At the r2SCANh level, majindeite (Mg$_{2}$Mo$_{3}$O$_{8}$) shows a volume of 10.8 A^3/atom. In the lab, it shows a volume of 10.93 Å³/atom (293 K, diffraction).
At the r2SCAN+rVV10 level, triclinic Be1 In2 Li2 Mg3 Te8 (P1, triclinic) shows a volume of 31.5 A^3/atom.
According to r2SCAN, hexagonal Ba5 Nb3 O13 (P6$_{3}$/m, hexagonal) has a volume of 19.3 A^3/atom.
At the HSE06 level, rhombohedral Li7 Nb1 O6 (R3, rhombohedral) shows a volume of 9.1 A^3/atom.
According to HSE06, monoclinic Cs4 Ge1 O4 (C2/c, monoclinic) has a volume of 24.7 A^3/atom.
According to r2SCAN, hexagonal Ag1 S8 Ta1 W3 (P6$_{3}$/mmc, hexagonal) has a volume of 19.5 A^3/atom.
According to HSE06, MgSnP2 (I-42d) has a volume of 24.9 A^3/atom.
According to r2SCANh, Mg8Be8PbSn15P32 (P-4) has a volume of 22.2 A^3/atom.
At the rev-vdW-DF2 level, orthorhombic As1 S3 Y1 (Cmc2$_{1}$, orthorhombic) shows a volume of 23.6 A^3/atom.
According to r2SCAN, alpha-Zn$_{3}$V$_{2}$O$_{8}$ has a volume of 11.1 A^3/atom.
According to r2SCAN+rVV10, tetragonal Bi4 Pb3 Pd3 (I4/m, tetragonal) has a volume of 25.8 A^3/atom.
According to r2SCAN, Th2MoO5 (I4/m) has a volume of 14.4 A^3/atom.
According to r2SCAN+rVV10, orthorhombic Al2 Ga1 Sb3 (Pmn2$_{1}$, orthorhombic) has a volume of 28.9 A^3/atom.
At the HSE06 level, orthorhombic S2 Si1 (Ibam, orthorhombic) shows a volume of 31.8 A^3/atom. Measurements on S2 Si1 (I-42d) find a volume of 21.34 Å³/atom (diffraction).
At the r2SCAN level, Ta3Zn2N2 (P63/mmc) shows a volume of 13.1 A^3/atom.
At the r2SCAN+U level, orthorhombic Al2 Fe1 Li3 O6 (Pna2$_{1}$, orthorhombic) shows a volume of 10.4 A^3/atom.
At the HSE06 level, cubic As3 B4 P1 (P$\bar{4}$3m, cubic) shows a volume of 13.1 A^3/atom.
According to r2SCAN, La3Si4 (Immm) has a volume of 24.0 A^3/atom.
According to r2SCAN, Na14Cd3Sb4O20 (P-1) has a volume of 12.3 A^3/atom.
At the r2SCAN level, Na4Pt3Bi2 (P-62m) shows a volume of 22.7 A^3/atom.
At the r2SCAN level, tetragonal Al1 Nb6 Pb1 (P4/nmm, tetragonal) shows a volume of 19.4 A^3/atom.
At the r2SCAN+rVV10 level, GdBi30CrSe40S8 (P1) shows a volume of 29.9 A^3/atom.
According to r2SCAN, hexagonal As3 F1 O12 Sr5 (P6$_{3}$/m, hexagonal) has a volume of 15.3 A^3/atom. Experimentally, it has a volume of 15.22 Å³/atom (294 K, diffraction).
At the r2SCAN level, orthorhombic ordered K$_{0.75}$Li$_{0.25}$Si (Pnma, orthorhombic) shows a volume of 29.8 A^3/atom.
At the r2SCAN+rVV10 level, tetragonal ordered In$_{1.5}$Ga$_{0.5}$Se$_{2}$S (I4$_{1}$/amd, tetragonal) shows a volume of 25.3 A^3/atom.
According to r2SCAN+rVV10, FeW4(N3)23NF (P1) has a volume of 14.3 A^3/atom.
At the r2SCAN level, EuCu18In9Ga7HfO36 (P3m1) shows a volume of 12.8 A^3/atom.
At the r2SCAN level, tetragonal Al9 Co2 La1 (I4$_{1}$/amd, tetragonal) shows a volume of 15.9 A^3/atom.
At the r2SCAN level, triclinic Ba3 O19 V6 (P1, triclinic) shows a volume of 15.4 A^3/atom.
At the SCAN level, orthorhombic ordered Mg$_{0.5}$Zn$_{0.5}$O (Cmmm, orthorhombic) shows a volume of 12.2 A^3/atom.
According to r2SCAN, tetragonal La1 N2 Ti1 (P4/nmm, tetragonal) has a volume of 14.4 A^3/atom.
At the revTPSS level, orthorhombic Ge2 Ir1 Rh1 (Pmn2$_{1}$, orthorhombic) shows a volume of 14.9 A^3/atom.